tetragonal ScZn2 in #141 | WC | electronic DOS in a window of about ±0.4 eV centered on the Fermi energy 0.650 states/eV per atom
trigonal HgZnTe2 in #156, +1.5% uniaxial strain along [0001], other dimensions held | DFT-PBEsol | lowest optical phonon frequency at Γ (imaginary shown as negative) 24.10 cm^-1
rhombohedral Zn2SeTe in #160 | PBE+D4 | volume 25.4 Å^3/atom
rhombohedral Fe2AsBr in #166 | AM05 | calculated bandgap 0.00 eV
tetragonal Cd2SeTe in #115 | LDA (VWN) (remark: doubtful: the gap is so narrow that the bands may be crossed or inverted) | calculated bandgap 0.14 eV
monoclinic dichlorotrisulfane in #14 | SevenNet-l3i5+D3(BJ) (machine-learned potential) | polycrystalline shear modulus in the Voigt-Reuss-Hill approximation 7.92 GPa | E_VRH 20.17 GPa | Poisson's ratio (Voigt–Reuss–Hill average) 0.274
monoclinic Ge2Sb4SeTe7 in #8, -1.6% uniaxial strain along [010] | rVV10 | volume 31.9 Å^3/atom
cubic Rb2SeBr6 in #225 | DFT-PBE | volume 35.8 Å^3/atom
orthorhombic Pt3Fe2Ni in #25 | DFT-PBEsol | electronic DOS in a window of about ±0.2 eV centered on the Fermi energy 0.858 states/eV per atom | spin polarization near the Fermi level -23.18 % | maximum local spin moment 2.933 μ_B
rhombohedral Mg2CdZn5Se8 in #160, -2% biaxial strain in the (0001) plane | DFT-PBEsol | volume 23.9 Å^3/atom
hexagonal WMoS2Se2 in #187 | GFN1-xTB (tight binding) | volume 18.2 Å^3/atom
rhombohedral InB4As5 in #160 | rev-vdW-DF2 | unit-cell parameter a 3.348 Å | c-axis length 50.98 Å | D_calc 5.362 g cm⁻³ | average distance from each atom to its closest neighbor 2.144 Å
trigonal MgZn2Se3 in #156 | DFT (LDA) | harmonic average of the effective mass of holes over crystal directions 0.269 m₀ | polycrystalline shear modulus in the Voigt-Reuss-Hill approximation 23.68 GPa | E_VRH 63.18 GPa | elastic constant C11 102.4 GPa | elastic constant C12 46.37 GPa
hexagonal ZrWS4 in #187 | GFN1-xTB (tight binding) (remark: doubtful: it relaxed to a cell whose proportions differ from the given one's by over 8%) | elastic constant C33 78.69 GPa | elastic constant C44 9.02 GPa
GeSiO4 in C2221 | DFT-PBE | volume 16.0 Å^3/atom
monoclinic HfZrTi2O8 in #6, -0.75% uniaxial strain along [010] | DFT-PBEsol | unit-cell parameter a 6.095 Å | lattice constant b 3.822 Å | c-axis length 9.404 Å | D_calc 3.741 g cm⁻³ | average distance from each atom to its closest neighbor 1.889 Å | shortest Ti nearest-neighbour distance 1.773 Å
orthorhombic dicalcium silicide | DFT-r2SCAN | volume 27.6 Å^3/atom
monoclinic Ga3Al3As2Sb4 in #8, -1.6% biaxial strain in the (100) plane | DFT-PBEsol (remark: doubtful: the gap is so narrow that the bands may be inverted) | harmonic average of the effective mass of holes over crystal directions 0.153 m₀
monoclinic SnSi2O6 in #5 | DFT-PBE | calculated bandgap 3.58 eV
hexagonal ScBi2AlO6 in #187 | DFT (LDA) | bulk modulus B0 162 GPa
LaYAl2O6 in P4/mmm, +1.6% uniaxial strain along [001] | DFT-PBEsol | unit-cell parameter a 5.251 Å | c-axis length 3.778 Å | D_calc 6.022 g cm⁻³ | average distance from each atom to its closest neighbor 2.017 Å | shortest Al nearest-neighbour distance 1.857 Å | longest Al bond length in the first coordination shell 1.889 Å
tetragonal RbGaF4 in #119, on the lattice of CsGaF4 | PET-MAD-S 1.6 (machine-learned potential) | elastic constant C44 1.13 GPa | Poisson's ratio (Voigt–Reuss–Hill average) 0.354
paraelectric lithium metaniobate, at 8 GPa | DFT-PBE | volume 10.5 Å^3/atom [measured: LiNbO3 (R-3c) at ambient pressure: volume 10.29 Å³/atom (diffraction)]
rock salt hafnium(III) nitride in #225 | RPBE | volume 11.9 Å^3/atom [measured: volume 11.53 Å³/atom (diffraction)]